With r2SCAN+rVV10, we obtain for K₅As₂O₄(N₃)₃ in No. 1 a calculated least direct gap of 4.21 eV. With r2SCAN+rVV10, we obtain for CsSnBSe₃ in No. 2 an energy of formation of -0.6 eV/atom. Calculations on lithium chromate (Li₂CrO₄) in No. 122 with r2SCAN+U yield a volume of 12 Å³/atom. Experiment gives Li2CrO4 (R-3) a volume of 12.68 Å³/atom (diffraction). Calculations on Sr₂BN₂(N₃) in No. 12 with r²SCAN yield an energy above competing phases of 46 meV/atom. Calculations on GdC₆ in No. 166 with r²SCAN yield a density of 5.19 g/cm³, a cohesive energy of 7.15 eV/atom and a states at Fermi level of 0.19 per eV per atom. With r2SCAN+D4, we obtain for (PF3)(NH3) in Cm a density of 1.70 g/cm³ and an energy above competing phases of 148 meV/atom. With r2SCAN+rVV10, we obtain for Sr₂Cr(BO₃)₂ in No. 12 an energy above competing phases of 49 meV/atom. Calculations on GaAlTe2 in P-6m2 with HSE yield a calculated least direct gap of 1.80 eV. Calculations on NiIrZn2Ge in P3m1 with r²SCAN yield a net moment of 0.0 μB/atom. With r²SCAN, we obtain for SrBCBr in No. 64 a volume of 19 Å³/atom. Calculations on CuVSe₂ in No. 122 with r²SCAN yield a density of 5.15 g/cm³, an energy above competing phases of 160 meV/atom and a cohesive energy of 3.99 eV/atom. With r2SCAN+rVV10, we obtain for Na3TlBr4 in R-3m a net moment of 0.0 μB/atom. Calculations on AgBiF₄ in No. 123 with r²SCAN yield a volume of 15 Å³/atom. Calculations on C3H2N2Cl12 in P1 with r2SCAN+D4 yield an energy above competing phases of 133 meV/atom. Calculations on RbLiS in No. 129 with GGA-PBE yield a volume of 24 Å³/atom. In the lab, it shows a volume of 23.67 Å³/atom (diffraction). Calculations on B2 YIr in Pm-3m (no spin) with r²SCAN yield a volume of 20 Å³/atom. As measured, YIr (Pm-3m) has a volume of 19.65 Å³/atom (diffraction). Calculations on Ti3BN in Cmcm with r²SCAN yield a bulk modulus of 207 GPa. With HSEsol, we obtain for Li2BaMg2Te4 in P2/m a calculated band gap of 2.7 eV. Calculations on La₂SnTe₃ in No. 137 with HSE yield a calculated least direct gap of 0.59 eV. Calculations on Zr₂N in No. 136 with r2SCAN+rVV10 yield a net moment of 0.0 μB/atom. Calculations on CuPdF₄ in No. 9 with r2SCANh yield a volume of 13 Å³/atom. Calculations on Cr₂WO₆ in No. 162 with a learned potential, Reuss's bound at 300 K, on a structure that the potential relaxed and DFT didn't yield a Reuss bulk modulus at 300 K by a learned potential of 257 GPa. With HSEsol, we obtain for NaLi₂Bi in No. 225 a calculated band gap of 0.8 eV. With r2SCAN+U+rVV10, we obtain for Ba₂CrO₂(CO₃) in No. 113 a largest atomic moment of 2.92 μB, a magnetisation of 0.00 T and a lead of parallel spins over the best other order of -105 meV per magnetic atom.